Computed values

PET-OMat-S (machine-learned potential) gives Cd4 Mg1 O5 in I$\bar{4}$m2, No. 119 a mean atomic volume of 16.0 A^3/atom. CHGNet 0.3.0 (machine-learned potential) predicts that Mg3 Ni1 O4 in Pm$\bar{3}$m, No. 221 (remark: not the ground state) has a mean atomic volume of 9.5 A^3/atom. WC predicts that Y2AuO4 in I4/mmm has a mean atomic volume of 13.4 A^3/atom. SevenNet-l3i5 (machine-learned potential) gives CePbAl2O6 in R32 a mean atomic volume of 11.1 A^3/atom. DFT (r2SCAN) predicts that Cd4SeTe3 in I-42m has a mean atomic volume of 33.6 A^3/atom. rSCAN predicts that Hf1 N2 Ta1 in P$\bar{6}$m2, No. 187 has a mean atomic volume of 11.0 A^3/atom. SevenNet-0 (machine-learned potential) gives In3AsSb2 in I4/mmm (-3% biaxial strain in the (001) plane) a mean atomic volume of 26.5 A^3/atom. As measured, BaTiO3 (R3m) has a volume of 12.85 Å³/atom (diffraction). DFT (PBEsol) gives rhombohedral BaTiO3 in R3m a mean atomic volume of 12.8 A^3/atom. MACE-MPA-0 (machine-learned potential) predicts that Ag1 Mn1 Pb1 Pt1 in F$\bar{4}$3m, No. 216 has a mean atomic volume of 18.6 A^3/atom. PET-MAD-S 1.6 (machine-learned potential) gives Ag2 Al1 Ga1 S4 in I$\bar{4}$, No. 82 a mean atomic volume of 21.4 A^3/atom. DFT (LDA) gives Ga1 Lu2 O6 Sc1 in P$\bar{6}$m2, No. 187 a mean atomic volume of 12.1 A^3/atom. Experimentally, CuAlO2 (P63/mmc) has a volume of 9.99 Å³/atom (diffraction). DFT (r2SCAN) predicts that 2H delafossite copper(I) aluminate has a mean atomic volume of 9.9 A^3/atom. PET-OMAD-S (machine-learned potential) predicts that Cu2 N2 Zr1 in P$\bar{3}$m1, No. 164 has a mean atomic volume of 10.8 A^3/atom. DFT (PBE) predicts that BaPbPI in Pmm2 has a mean atomic volume of 48.6 A^3/atom. revPBE gives Ge1 In2 O7 Si1 in C2/m, No. 12 (C2/m order with 0% unlike pairs) a mean atomic volume of 13.3 A^3/atom. GFN1-xTB (tight binding) predicts that Si7C6Ge in R3m (at 4 GPa) has a mean atomic volume of 12.6 A^3/atom. PBE+U gives B2 Ba1 Cr2 O7 in C2, No. 5 a mean atomic volume of 15.9 A^3/atom. DFT (PBEsol) predicts that Ga1 In4 N6 Sc1 in C2/m, No. 12 (-0.8% biaxial strain in the (001) plane) has a mean atomic volume of 11.8 A^3/atom. In the lab, unstrained MoO3 (Pnma) shows a volume of 12.68 Å³/atom (diffraction). rev-vdW-DF2 gives MoO3 in Cmcm (+2.4% uniaxial strain along [001]) a mean atomic volume of 12.7 A^3/atom. DFT (PBE) gives Re1 Rh1 in P4/mmm, No. 123 (+1% uniaxial strain along [110]) a mean atomic volume of 14.4 A^3/atom. In the lab, RhSn (P213) shows a volume of 16.90 Å³/atom (diffraction). DFT (r2SCAN) predicts that FeSi-type RhSn has a mean atomic volume of 17.2 A^3/atom. PET-OMat-S (machine-learned potential) gives Mg1 Ti1 in P$\bar{6}$m2, No. 187 a mean atomic volume of 19.1 A^3/atom. DFT (PBE) predicts that Cd2 Mg1 O3 in P$\bar{3}$m1, No. 164 has a mean atomic volume of 12.3 A^3/atom. DFT (PBE) gives Al3 Ir1 in P$\bar{6}$m2, No. 187 a mean atomic volume of 15.5 A^3/atom.